## Ge$_{3}$HfLa$_{2}$Rh$_{4}$ (space group P$\bar{4}$m2), neutral missing Rh atom (v$_{Rh}$) (site 1 of 3), 30-atom host supercell, chemical potentials taken from the elemental phases
HSE06 results
remark: doubtful: it includes the strain energy of another functional's geometry
energy of formation: 2.6 eV

## D03 Fe3Ga (space group Fm-3m), As substituting for Fe (next to 4 Fe and 4 Ga), 1 in 24
optPBE-vdW results
remark: doubtful
total magnetization of the cell: 48.83 μB

## Br$_{3}$ClGeRb$_{2}$ (space group Immm), (100) surface, t$_{film}$ = 5.2 Å
PBEsol results
ionization potential: 4.8 eV

## AuCu$_{3}$ (space group I4/mmm), (100) surface, t$_{film}$ = 5.6 Å
PET-MAD-S 1.6 (machine-learned potential) results
surface energy σ: 1.5 J/m2

## Ag$_{2}$BiIn$_{5}$Ni$_{2}$ (space group P3m1), (11$\bar{2}$0) surface, t$_{film}$ = 9.0 Å
r²SCAN+rVV10 results
work function Φ: 4.2 eV

## PdSe$_{3}$Sn (space group P2$_{1}$/m)
r²SCAN+D3(BJ) results
density of states within about 0.2 eV of the Fermi energy: 0.394 states/eV per atom

## Al$_{4}$Co$_{2}$NiRh (space group R$\bar{3}$m), (10$\bar{1}$0) surface, t$_{film}$ = 3.5 Å
r2SCAN results
magnetic moment per atom: 0.2 μB/atom

## AuW (space group Pm$\bar{3}$m)
PBEsol results
density of states within about 0.4 eV of the Fermi energy: 1.175 states/eV per atom
alloy formation energy referenced to the Im$\bar{3}$m phases of tungsten and gold: 764.0 meV atom⁻¹

## Hf$_{2}$S$_{3}$Se$_{3}$Zr (space group P31m), freestanding sheet, layer count 1
rVV10 results
directionally averaged hole effective mass (harmonic mean): 0.212 m_0

## AlGeSc (space group C2/m), (100) surface, t$_{film}$ = 4.1 Å
r2SCAN results
density of states within about 0.2 eV of the Fermi energy: 0.454 states/eV per atom

## Ga$_{3}$Nb$_{5}$ (space group I4/mcm)
PBEsol results
density of states within about 0.4 eV of the Fermi energy: 0.684 states/eV per atom

## Cu$_{5}$MnPt$_{2}$ (space group Pbam), neutral Pt antisite on the Mn site (Pt$_{Mn}$), 32-atom host supercell, chemical potentials taken from the elemental phases
r2SCAN results
energy of formation: 0.8 eV

## LiPdScSn (space group F$\bar{4}$3m), (110) surface, t$_{film}$ = 11.4 Å
r2SCAN results
calculated energy gap: 0.0 eV

## NbW4Mo (space group Amm2)
PET-MAD-S 1.6 (machine-learned potential) results
softest optical mode frequency at q = 0 (negative if unstable): 111.4 cm⁻¹

## ordered YOBr$_{0.5}$I$_{0.5}$ (space group P4mm), neutral I antisite on the Br site (I$_{Br}$), calculated in a cell of 48 atoms
r²SCAN+rVV10 results
calculated max. energy gap near E$_{F}$: 3.958 eV
calculated ε(lowest unoccupied) − ε(highest occupied): 3.958 eV

## delta-Al3Ni2 (space group P-3m1)
BEEF-vdW results
density of states within about 0.4 eV of the Fermi energy: 0.299 states/eV per atom

## AlH$_{6}$Lu (space group Fm$\bar{3}$m)
PBEsol+D3(BJ) results
ΔH$_{f}$: -0.1 eV per atom

## HfN$_{4}$SrZr$_{2}$ (space group R3m), Ti substituting for Zr (Ti$_{Zr}$) (site 2 of 2), site fraction 1/8
r2SCAN results
a: 3.269 angstrom
cell length c: 33.51 angstrom
mean dopant-site bond length (CN = 6): 2.213 angstrom
atomic volume change ΔΩ/Ω$_{0}$: -1.323 %

## Ta2MnFe7Cd2 (space group Pm)
MACE-MPA-0 (machine-learned potential) results
compression modulus: 181 GPa

## orthorhombic GeNi, (010) surface, t$_{film}$ = 3.4 Å
LDA results
density of states within about 0.4 eV of the Fermi energy: 0.713 states/eV per atom

## BeCdZnTe3 (space group P3m1)
PBEsol results
softest optical mode frequency at q = 0 (negative if unstable): 30.89 cm⁻¹

## ordered Ta$_{0.2}$Nb$_{0.8}$W (space group P4/mmm), neutral missing W atom (v$_{W}$) (site 1 of 3), calculated in a cell of 40 atoms
r2SCAN results
density of states within about 0.4 eV of the Fermi energy: 0.754 states/eV per atom

## CoLa$_{2}$Si (space group R3m), (11$\bar{2}$0) surface, t$_{film}$ = 10.1 Å
PBEsol results
surface energy σ: 1.1 J/m2

## CsF$_{6}$Pd (space group R$\bar{3}$m)
optB88-vdW results
density of states within about 0.4 eV of the Fermi energy: 0.979 states/eV per atom

## AgAlSTe (space group I2$_{1}$2$_{1}$2$_{1}$), Br substituting for Te (Br$_{Te}$), site fraction 1/8
r²SCAN-L results
remark: doubtful: it includes the strain energy of another functional's geometry
substitution energy: 0.8 eV

## ordered CdS$_{0.2}$Te$_{0.8}$ (space group Cm), (010) surface, t$_{film}$ = 4.5 Å
HSE06 results
electron affinity χ: 3.2 eV

## CaNi$_{2}$O$_{8}$P$_{2}$ (space group R$\bar{3}$), Na substituting for Ca (Na$_{Ca}$), site fraction 1/4
r2SCAN results
substitution energy: 4.7 eV

## Cu$_{2}$Y$_{3}$ (space group Cmmm), (110) surface, t$_{film}$ = 4.2 Å
PBEsol results
density of states within about 0.2 eV of the Fermi energy: 1.183 states/eV per atom

## Ca2ZrPd9 (space group P4/mmm), Pt substituting for Pd (site 3 of 4), 1 in 18
r²SCAN-L results
density of states within about 0.4 eV of the Fermi energy: 0.630 states/eV per atom

## AgMgSn (space group I4/mmm), (110) surface, t$_{film}$ = 6.8 Å
LDA results
density of states within about 0.2 eV of the Fermi energy: 0.520 states/eV per atom

## Co$_{2}$NiPd (space group P3m1)
LAK results
spin polarisation of the electronic states near the Fermi level: -65.26 %
maximum spin magnetic moment on a single atom: 2.130 μB

## LaVO4 (space group P21/c), Hf substituting for V, 1 in 4
PBEsol results
calculated max. energy gap near E$_{F}$: 3.099 eV
calculated ε(lowest unoccupied) − ε(highest occupied): 0.112 eV
experiment: LaVO4 (P21/c): optical gap 3.4 eV (roughly, from a Tauc plot that assumes an indirect gap, at room temperature, by diffuse reflectance, on a polycrystal)